Q: What does GFN1-xTB (tight binding) give for Bi3SbTe6 (Pm) (-1.2% uniaxial strain along [100])?
A: The energy relative to the unstrained cell is 0.568 meV/atom and the uniaxial stress, positive in tension is -0.489 GPa.

Task: estimate the DFT (LDA) result for CoNi2Si6 (Immm) (-0.8% biaxial strain in the (001) plane).
Answer: density of states within about 0.2 eV of the Fermi level 0.138 states/eV per atom, energy relative to the unstrained cell 1.866 meV/atom and mean in-plane stress, positive in tension -2.858 GPa

Task: estimate the DFT-r2SCAN result for Pd2Si (P63/mmc) (at 20 GPa).
Answer: lattice constant a 4.095 Å, density 10.29 g/cm³, mean distance to the nearest neighbour 2.468 Å and mean distance from the Pd site to its first shell of neighbours 2.668 Å
When Pd2Si (P-62m) at ambient pressure is measured, the density is 9.59 g/cm³.

Task: estimate the HSE06@PBE result for AlGaIn2O6 (#146) (-1.2% biaxial strain in the (0001) plane).
Answer: calculated band gap 3.82 eV

Task: estimate the WC result for NbWAl (P-6m2).
Answer: density of states at the Fermi level 0.664 states/eV per atom and mean Fermi velocity 4.586 10⁵ m/s

Task: estimate the Tersoff (force field) result for Si7C (#12) (+0.75% biaxial strain in the (001) plane).
Answer: energy relative to the unstrained cell 1.264 meV/atom and mean in-plane stress, positive in tension 1.572 GPa

Task: estimate the RPBE result for InAg2Ni (#156) (at 8 GPa).
Answer: volume 16.8 Å³/atom

Q: What does DFT (LDA) give for Sn3Sb (#47)?
A: The formation energy is 0.06 eV/atom.

Task: estimate the MACE-MPA-0 (machine-learned potential) result for AlInN2 (#156) (+3% uniaxial strain along [0001]).
Answer: energy relative to the unstrained cell 9.407 meV/atom and uniaxial stress, positive in tension 7.736 GPa

Q: What does DFT-PBE give for WHfLi2O6 (#146) (+4.5% shear strain between [0001] and [1-100])?
A: The mean distance to the nearest neighbour is 1.949 Å, the shortest distance from O to its first shell of neighbours is 1.867 Å and the longest distance from O to its first shell of neighbours is 2.441 Å.

Q: What does GW (G0W0@PBE) give for cubic ZrBaO3 (#221) (at 1.5 GPa)?
A: The calculated band gap is 4.64 eV.
Experiment gives ZrBaO3 (Pm-3m) at ambient pressure a band gap of 4.93 eV (powder, diffuse reflectance).

Task: estimate the DFT-HSE06 result for 2H delafossite AlCuO2.
Answer: calculated band gap 3.52 eV

Q: What does DFT-PBEsol give for ferroelectric orthorhombic ZrO2 (-1.5% biaxial strain in the (001) plane) (remark: without LO-TO splitting)?
A: The highest zone-center phonon is 733 cm-1.
Experimentally, unstrained ZrO2 (monoclinic, P21/c) has a highest zone-centre phonon of 757 cm⁻¹ (highest Raman-active mode, Raman spectroscopy).

Q: What does DFT (LDA) give for AlGaSb2 (#156)?
A: The volume is 28.1 Å³/atom.

Task: estimate the DFT-PBE result for GeSb2Se2Te2 (#119).
Answer: formation energy -0.06 eV/atom

Task: estimate the Buckingham (force field) result for TiO2 (#152) (+3.6% biaxial strain in the (0001) plane).
Answer: energy relative to the unstrained cell 6.175 meV/atom and mean in-plane stress, positive in tension 1.311 GPa

Task: estimate the DFT-PBEsol result for Hf2Si3C5 (R3m) (remark: doubtful).
Answer: hole mass (harmonic mean over directions) 1.172 m_e

Task: estimate the DFT-r2SCAN result for Ba3HfTi2O9 (Pmm2) (+1.6% uniaxial strain along [010], other dimensions held).
Answer: calculated band gap 2.54 eV

Task: estimate the DFT-r2SCAN result for antiperovskite InSc3N (#221).
Answer: volume 17.8 Å³/atom
In the lab, it shows a volume of 17.60 Å³/atom (diffraction).

Q: What does DFT-PBE give for Cd2SSe (#156) (+2% uniaxial strain along [0001])?
A: The lattice constant a is 4.265 Å, the lattice constant c is 7.146 Å, the density is 4.953 g/cm³, the mean distance to the nearest neighbour is 2.610 Å, the shortest distance from Se to its first shell of neighbours is 2.664 Å and the longest distance from Se to its first shell of neighbours is 2.708 Å.

Task: estimate the rev-vdW-DF2 result for Ir2TiHfSi4 (#6) (-3% uniaxial strain along [010]).
Answer: density of states within about 0.2 eV of the Fermi level 0.541 states/eV per atom

Task: estimate the WC result for Bi2FeAlO6 (R3) (remark: not the ground state).
Answer: largest spin moment on one atom 3.657 μB

Task: estimate the GFN1-xTB (tight binding) result for InGaN2 (P3m1) (+1% biaxial strain in the (0001) plane).
Answer: lowest optical phonon at the zone centre (negative if imaginary) 78.69 cm⁻¹

Task: estimate the DFT-PBEsol result for HfCaRb2Se4 (#12) (+3.6% uniaxial strain along [100]).
Answer: longest distance from Rb to its first shell of neighbours 3.487 Å and mean transverse strain -0.837 %